Crystal  Space group  Method  Remark  Result  measured
BaPdO$_{3}$  Pm-3m, no. 221  r2SCAN  the magnetic order is undecided  largest local moment 0.23 μ_B; magnetisation μ$_{0M}$ 0.10 T; spin polarization ratio at the Fermi energy (absolute value) 43 %; energy change from FM to the most stable non-FM ordering 4 meV per magnetic atom  -
Mo$_{2}$MnB$_{2}$  P4/mbm, no. 127  r2SCAN  -  largest local moment 2.75 μ_B; magnetisation μ$_{0M}$ 0.00 T; spin polarization ratio at the Fermi energy (absolute value) 0.00 %; energy change from FM to the most stable non-FM ordering -20 meV per magnetic atom  -
Sc$_{3}$C  R-3m, no. 166  r2SCAN  -  largest local moment 0.67 μ_B; magnetisation μ$_{0M}$ 0.00 T; spin polarization ratio at the Fermi energy (absolute value) 0.00 %; energy change from FM to the most stable non-FM ordering -30 meV per magnetic atom  -
ScCrOSe$_{2}$  Pnma, no. 62  r2SCAN  -  largest local moment 2.57 μ_B; magnetisation μ$_{0M}$ 0.40 T; energy change from FM to the most stable non-FM ordering 1 meV per magnetic atom  -
MnPd$_{7}$  Fm-3m, no. 225  r2SCAN  -  largest local moment 4.27 μ_B; magnetisation μ$_{0M}$ 0.63 T; energy change from FM to the most stable non-FM ordering 28 meV per magnetic atom  -
dolomite-type MnSn(BO$_{3}$)$_{2}$  -  r2SCAN  -  largest local moment 4.29 μ_B; magnetisation μ$_{0M}$ 0.00 T; energy change from FM to the most stable non-FM ordering -2 meV per magnetic atom  saturation moment per atom = 0.502 μB (powder, in a saturating field, 1.8 K, saturation magnetization in fields up to 14 T)
Y$_{4}$In$_{2}$O  P2$_{1}$/m, no. 11  r2SCAN  the magnetic order is undecided  largest local moment 0.04 μ_B; magnetisation μ$_{0M}$ 0.02 T; spin polarization ratio at the Fermi energy (absolute value) 32 %  -
SnMoO$_{4}$  I4$_{1}$md, no. 109  r2SCAN  -  largest local moment 1.13 μ_B; magnetisation μ$_{0M}$ 0.33 T; spin polarization ratio at the Fermi energy (absolute value) 100 %; energy change from FM to the most stable non-FM ordering 17 meV per magnetic atom  -
NaO3  Imm2  r2SCAN+U  -  largest local moment 0.30 μ_B; magnetisation μ$_{0M}$ 0.00 T; energy change from FM to the most stable non-FM ordering -6 meV per magnetic atom  -
Mn5GeSi2  Amm2  r2SCAN  -  largest local moment 3.32 μ_B; magnetisation μ$_{0M}$ 1.60 T; spin polarization ratio at the Fermi energy (absolute value) 7 %; energy change from FM to the most stable non-FM ordering 32 meV per magnetic atom  -
MgMnTe$_{2}$  R-3m, no. 166  r2SCAN  -  largest local moment 4.51 μ_B; magnetisation μ$_{0M}$ 0.00 T; energy change from FM to the most stable non-FM ordering -21 meV per magnetic atom  -
Sc$_{3}$Fe$_{7}$B$_{2}$  P6$_{3}$/mmc, no. 194  r2SCAN  -  largest local moment 2.64 μ_B; magnetisation μ$_{0M}$ 0.97 T; spin polarization ratio at the Fermi energy (absolute value) 5 %; energy change from FM to the most stable non-FM ordering 19 meV per magnetic atom  -
Li$_{2}$MnSiS$_{4}$  I-4, no. 82  r2SCAN  -  largest local moment 4.19 μ_B; magnetisation μ$_{0M}$ 0.00 T; energy change from FM to the most stable non-FM ordering -6 meV per magnetic atom  -
BaMn$_{2}$O$_{4}$  P2$_{1}$/m, no. 11  r2SCAN+U  -  largest local moment 3.34 μ_B; magnetisation μ$_{0M}$ 0.00 T; energy change from FM to the most stable non-FM ordering -72 meV per magnetic atom  -
Cu$_{2}$CoSiO$_{5}$  P2$_{1}$, no. 4  r2SCAN+U  -  largest local moment 2.60 μ_B; magnetisation μ$_{0M}$ 0.00 T; energy change from FM to the most stable non-FM ordering -18 meV per magnetic atom  -
Ca$_{2}$PtN$_{2}$  I4/mmm, no. 139  r2SCAN  -  largest local moment 0.51 μ_B; magnetisation μ$_{0M}$ 0.00 T; energy change from FM to the most stable non-FM ordering -120 meV per magnetic atom  -
Mg$_{3}$MnTe$_{4}$  P-4m2, no. 115  r2SCANh  -  largest local moment 4.49 μ_B; magnetisation μ$_{0M}$ 0.00 T; energy change from FM to the most stable non-FM ordering -32 meV per magnetic atom  -
MnPdO$_{4}$  Fdd2, no. 43  r2SCAN  -  largest local moment 2.39 μ_B; magnetisation μ$_{0M}$ 0.00 T; energy change from FM to the most stable non-FM ordering -25.6 meV per magnetic atom  -
Y$_{4}$In$_{3}$  R-3, no. 148  r2SCAN  -  largest local moment 0.54 μ_B; magnetisation μ$_{0M}$ 0.00 T; spin polarization ratio at the Fermi energy (absolute value) 0.00 %; energy change from FM to the most stable non-FM ordering -42 meV per magnetic atom  -
ZrMo$_{3}$N$_{4}$  Pm-3m, no. 221  r2SCAN  -  largest local moment 1.05 μ_B; magnetisation μ$_{0M}$ 0.08 T; spin polarization ratio at the Fermi energy (absolute value) 9 %; energy change from FM to the most stable non-FM ordering -69 meV per magnetic atom  -
NiP$_{2}$O$_{6}$  C2/c, no. 15  r2SCAN+U  -  largest local moment 1.75 μ_B; magnetisation μ$_{0M}$ 0.00 T; energy change from FM to the most stable non-FM ordering -1 meV per magnetic atom  -
Sc$_{2}$CoGe$_{2}$  P4/mbm, no. 127  r2SCAN  -  largest local moment 1.45 μ_B; magnetisation μ$_{0M}$ 0.14 T; spin polarization ratio at the Fermi energy (absolute value) 38 %; energy change from FM to the most stable non-FM ordering 21 meV per magnetic atom  -
La$_{2}$CoC  Immm, no. 71  r2SCAN  -  largest local moment 0.44 μ_B; magnetisation μ$_{0M}$ 0.00 T; spin polarization ratio at the Fermi energy (absolute value) 0.00 %; energy change from FM to the most stable non-FM ordering -42 meV per magnetic atom  -
BaW$_{2}$O$_{6}$  C2/m, no. 12  r2SCAN+U  the magnetic order is undecided  largest local moment 0.45 μ_B; magnetisation μ$_{0M}$ 0.17 T; energy change from FM to the most stable non-FM ordering 0.0 meV per magnetic atom  -